Computed values

Within MS2, Cd2CrMoO8 (I-4m2) (remark: doubtful) is found to have a calculated bandgap energy of 2.82 eV.
PbCdZrTe4 (R3m) was studied in LAK, where its calculated bandgap energy equals 0.00 eV.
Bi2Te3-type indium(III) telluride was studied in LDA, where its calculated bandgap energy equals 0.00 eV. Measurements on In2Te3 (sphalerite, high-temperature, F-43m) find a band gap of 1.0 eV (298 K, approximate).
MgLaLuO4 (I4mm) was studied in r2SCAN, where its calculated bandgap energy equals 3.38 eV.
SnTiS4 (P-3m1, trigonal) was studied in rev-vdW-DF2, where its calculated bandgap energy equals 0.33 eV.
fluorite cadmium fluoride (Fm-3m, cubic) (-1.5% [110] uniaxial strain) was studied in GW (G₀W₀@PBE), where its calculated bandgap energy equals 5.43 eV. In the lab, unstrained CdF2 (Fm-3m) shows a band gap of 8.0 eV (approximate value).
Within LDA, InAl2N3 (P-3m1, trigonal) (+2% biaxial strain parallel to (0001), zero out-of-plane strain) is found to have a calculated bandgap energy of 1.79 eV.
Within optB88-vdW, tungsten trisulfide (P6/mmm, hexagonal) is found to have a calculated bandgap energy of 0.00 eV.
ordered Mg0.75Zn0.25O (Cmmm, orthorhombic) was studied in PBEsol0, where its calculated bandgap energy equals 5.92 eV.
BaAlBO3F2 (P-62c) was studied in PBEsol, where its calculated bandgap energy equals 6.33 eV. In experiments on BaAlBO3F2 (P-62c), the optical gap is 7.52 eV (UV absorption edge).
ordered CsO3I0.5Br0.5 (Cm, monoclinic) (-3% biaxial strain parallel to (001), zero out-of-plane strain) was studied in PBE0@PBE, where its calculated bandgap energy equals 4.85 eV.
MgNb2O6 (P21212) was studied in PBE, where its calculated bandgap energy equals 2.94 eV. Experimentally, MgNb2O6 (Pbcn) has an optical gap of 4.2 eV (single crystal, 15 K, optical absorption edge).
CuAu-ordered In0.5Ga0.5Sb (+1% biaxial strain parallel to (001), zero out-of-plane strain) was studied in PBEsol, where its calculated bandgap energy equals 0.00 eV. In experiments on unstrained In0.5Ga0.5Sb (alloy, F-43m), the band gap is 0.43 eV.
Within PBE+D3(BJ), Janus SnSSe is found to have a calculated bandgap energy of 0.76 eV. When SnSSe (alloy, P-3m1) is measured, the band gap is 1.59 eV (nanostructure, diffuse reflectance).
double perovskite Mn2LaBaO6 (FM ordering) was studied in PBEsol, where its calculated bandgap energy equals 0.00 eV.
Within HSE06@PBE, CdSnO2 (P4mm) (at 1 GPa) is found to have a calculated bandgap energy of 0.92 eV.
Bi5SbSe4Te5 (Cm, monoclinic) was studied in PBE, where its calculated bandgap energy equals 0.17 eV.
Ca3SiS (Pm-3m) was studied in AM05 (remark: doubtful: the gap is so narrow that the bands may be crossed or inverted), where its calculated bandgap energy equals 0.04 eV.
FeMnLa2O6 (P4/mmm, tetragonal) was studied in PBEsol, where its calculated bandgap energy equals 0.00 eV.
Within HSE06@PBE, ordered Na0.5Li0.5TaO3 (R3, rhombohedral) (biaxially strained by -3% in the (10-10) plane) is found to have a calculated bandgap energy of 5.20 eV.
Within r2SCAN, Sn3S2Se (P-3m1, trigonal) (+0.5% [11-20] uniaxial strain) is found to have a calculated bandgap energy of 0.00 eV.
Within optB88-vdW, Nb2WMoSe8 (Imm2) (-4.5% biaxial strain in the (010) plane) is found to have a calculated bandgap energy of 0.00 eV.
Within HSE06, Pb5Cd3O8 (Imm2, orthorhombic) is found to have a calculated bandgap energy of 2.31 eV.
cesium silver bismuth chloride (Fm-3m, cubic) (external pressure of 4 GPa) was studied in PBEsol, where its calculated bandgap energy equals 1.42 eV. Experimentally, Cs2AgBiCl6 (elpasolite (double perovskite), Fm-3m) at ambient pressure has a band gap of 2.77 eV (powder, indirect).